Calculated properties

C9H20Br4ClN (I-4, #82) by r²SCAN+rVV10 => mean atomic volume 11 Å³/atom; vs observed: volume = 11.22 Å³/atom (123 K, diffraction)
Li3Tl3CdCl8 (R-3m, #166) by r²SCAN+rVV10 => mean atomic volume 24 Å³/atom